With r2SCAN+rVV10, we obtain for tetragonal AgInCl4 in P-42c, no. 112 a cell volume per atom of 28.5 Å^3/atom. With DFT (r2SCAN), we obtain for rhombohedral Zr3Fe8Zn in R3m, no. 160 a cell volume per atom of 14.3 Å^3/atom. Calculations on C16H12N2O2 in P-1 with r2SCAN+rVV10 yield a cell volume per atom of 8.8 Å^3/atom. Experiment gives it a volume of 9.50 Å³/atom (295 K, diffraction). Calculations on rhombohedral Ba3Ni7Al2 in R-3m, no. 166 with DFT (r2SCAN) yield a cell volume per atom of 18.8 Å^3/atom. Calculations on C15 NdPt2 with DFT (r2SCAN) yield a cell volume per atom of 19.4 Å^3/atom. Experimentally, it has a volume of 18.98 Å³/atom (diffraction). Calculations on orthorhombic Ca2Au3Ge in Pmm2, no. 25 with DFT (r2SCAN) yield a cell volume per atom of 22.1 Å^3/atom. With r2SCAN+rVV10, we obtain for triclinic C13H10N4O in P-1, no. 2 a cell volume per atom of 9.2 Å^3/atom. With DFT (r2SCAN), we obtain for monoclinic Rb2RhO4 in C2/m, no. 12 a cell volume per atom of 20.0 Å^3/atom. Calculations on orthorhombic DyRhGe2 in Immm, no. 71 with DFT (r2SCAN) yield a cell volume per atom of 18.7 Å^3/atom. With r2SCAN+rVV10, we obtain for trigonal AgSb4Te7 in P-3m1, no. 164 a cell volume per atom of 31.2 Å^3/atom. With DFT (r2SCAN), we obtain for rhombohedral PrWN3 in R3c, no. 161 a cell volume per atom of 12.8 Å^3/atom. With r2SCAN+U, we obtain for monoclinic Ba2Cu5F14 in C2/c, no. 15 a cell volume per atom of 13.2 Å^3/atom. Measurements on it find a volume of 13.23 Å³/atom (diffraction). Calculations on Ga7Sn in Fm-3m with DFT (r2SCAN) yield a cell volume per atom of 19.3 Å^3/atom. Calculations on rhombohedral Hg3CrO2F6 in R-3m, no. 166 with r2SCAN+U+rVV10 yield a cell volume per atom of 13.8 Å^3/atom. Calculations on Ba2FeTiO6 in Fm-3m with r2SCAN+U yield a cell volume per atom of 12.7 Å^3/atom. With DFT (r2SCAN), we obtain for orthorhombic Sr2TlSi2 in Cmmm, no. 65 a cell volume per atom of 28.0 Å^3/atom. With DFT (r2SCAN), we obtain for Ti10Ga3Sb3 in P-62m a cell volume per atom of 17.5 Å^3/atom. Calculations on orthorhombic Ba2Pu2O7 in Imma, no. 74 with r2SCAN+U yield a cell volume per atom of 17.0 Å^3/atom. Calculations on orthorhombic PaSc2Fe2 in Immm, no. 71 with DFT (r2SCAN) yield a cell volume per atom of 17.9 Å^3/atom. With DFT (r2SCAN), we obtain for tetragonal RbIn4 in I4/mmm, no. 139 a cell volume per atom of 31.0 Å^3/atom. With DFT (r2SCAN), we obtain for EuPdAl4Si2 in P4/mmm a cell volume per atom of 18.1 Å^3/atom. With DFT (r2SCAN), we obtain for tetragonal LuAg4 in I4/m, no. 87 a cell volume per atom of 18.6 Å^3/atom. As measured, it has a volume of 18.50 Å³/atom (diffraction). Calculations on tetragonal Cr3CoIr12 in P4/mmm, no. 123 with DFT (r2SCAN) yield a cell volume per atom of 13.7 Å^3/atom. Calculations on cubic Ba3Pd4Zn4 in I-43m, no. 217 with DFT (r2SCAN) yield a cell volume per atom of 23.4 Å^3/atom.